DFT results

| Formula | Symmetry | Case | measured | Method | Remark | Result |
|---|---|---|---|---|---|---|
| Cu2GaBS4 | I-4 | - | - | hybrid DFT (HSE06) | - | volume 16.4 Å³/atom |
| GaAlN2 | P4/mmm | +3% strain along the [100] axis, no transverse cell relaxation | Al0.5Ga0.5N (alloy, P63mc): electronic permittivity = 4.4 (film, in the basal plane, infrared ellipsometry) | DFT-PBEsol | - | minimum optical phonon frequency ω_min at the Γ point (imaginary modes negative) 204.7 1/cm; one-third of the trace of the high-frequency dielectric tensor 6.751; direction-averaged n(0) 2.598 |
| YScAlN3 | P3m1 | -1.6% uniaxial strain along [1-100] | - | DFT (r2SCAN) | - | total energy per atom referenced to zero strain 2.794 meV per atom; uniaxial stress σ (positive in tension) -4.845 GPa |
| Sr3TiAl2O9 | P-3m1 | - | - | vdW-DF-cx | doubtful: it includes the strain energy of another functional's geometry | E_form -3.05 eV per atom |